{"compound": "rock-salt NaF", "space_group": "Fm-3m", "system": "Li substituting for Na, 1 in 16", "method": "PBEsol", "a-axis lattice constant [Å]": 4.614, "doped-site bond distance d_avg, averaged over the 6 nearest neighbours [Å]": 2.198, "relative variation of the volume per atom [%]": -2.060}
{"compound": "GeSi7", "space_group": "R3, no. 146", "system": "N_Ge, 1 out of 4", "method": "PBEsol", "a-axis lattice constant [Å]": 9.217, "lattice parameter c [Å]": 5.678, "doped-site bond distance d_avg, averaged over the 4 nearest neighbours [Å]": 1.944, "relative variation of the volume per atom [%]": -4.859}
{"compound": "ZrTi3O8", "space_group": "P2, no. 3", "system": "P_O (site 3 of 4), 1 out of 16", "method": "PBEsol", "a-axis lattice constant [Å]": 4.595, "cell parameter along the b axis [Å]": 5.770, "lattice parameter c [Å]": 5.097, "doped-site bond distance d_avg, averaged over the 3 nearest neighbours [Å]": 2.200, "relative variation of the volume per atom [%]": 5.156}
{"compound": "Pb4Ti2Sb2O13", "space_group": "Imm2, no. 44", "method": "PBE", "a-axis lattice constant [Å]": 7.427, "cell parameter along the b axis [Å]": 7.477, "lattice parameter c [Å]": 10.59}
{"compound": "CaCd2P2", "space_group": "P-3m1", "system": "Se substituting for P, 1 in 12", "method": "r2SCAN", "a-axis lattice constant [Å]": 4.336, "lattice parameter c [Å]": 7.008, "doped-site bond distance d_avg, averaged over the 7 nearest neighbours [Å]": 2.963, "relative variation of the volume per atom [%]": 1.519}
{"compound": "HfZrSe4", "space_group": "P-3m1, no. 164", "system": "P_Se (site 4 of 4), 1 out of 24", "method": "PBE+D3(BJ)", "a-axis lattice constant [Å]": 3.718, "lattice parameter c [Å]": 23.95, "doped-site bond distance d_avg, averaged over the 3 nearest neighbours [Å]": 2.557, "relative variation of the volume per atom [%]": -1.566}
{"compound": "Zn2SeTe", "space_group": "P3m1, no. 156", "system": "Al_Zn (next to 1 Se and 3 Te), Al doping level: 5.56%", "method": "r2SCAN", "a-axis lattice constant [Å]": 4.187, "lattice parameter c [Å]": 6.829, "doped-site bond distance d_avg, averaged over the 4 nearest neighbours [Å]": 2.560, "relative variation of the volume per atom [%]": 1.054}
{"compound": "orthorhombic TaNi3", "system": "Nb_Ta, 1 out of 8", "method": "PBE", "a-axis lattice constant [Å]": 4.251, "cell parameter along the b axis [Å]": 5.115, "lattice parameter c [Å]": 4.554, "doped-site bond distance d_avg, averaged over the 12 nearest neighbours [Å]": 2.609, "relative variation of the volume per atom [%]": 0.020}
{"compound": "half-Heusler AuMnSn", "method": "r2SCAN", "a-axis lattice constant [Å]": 6.348, "observed": "a = 6.333 Å (powder X-ray diffraction)"}
{"compound": "HfZrN2", "space_group": "P-6m2, no. 187", "system": "Se_N, Se doping level: 12.5%", "method": "PBEsol", "a-axis lattice constant [Å]": 3.218, "lattice parameter c [Å]": 5.592, "doped-site bond distance d_avg, averaged over the 6 nearest neighbours [Å]": 2.503, "relative variation of the volume per atom [%]": 8.568}
{"compound": "RuB2", "system": "(100) thin film, ca. 7 Å thick", "method": "PBEsol", "a-axis lattice constant [Å]": 4.024, "cell parameter along the b axis [Å]": 4.625, "average nearest-neighbor distance [Å]": 1.881, "distance between the outermost atomic planes [Å]": 5.552}
{"compound": "SnGe3Si12", "space_group": "Cm, no. 8", "system": "Al_Si (site 1 of 12), 1 out of 36", "method": "PBEsol", "a-axis lattice constant [Å]": 17.13, "cell parameter along the b axis [Å]": 3.918, "lattice parameter c [Å]": 13.02, "doped-site bond distance d_avg, averaged over the 4 nearest neighbours [Å]": 2.426, "relative variation of the volume per atom [%]": 0.501}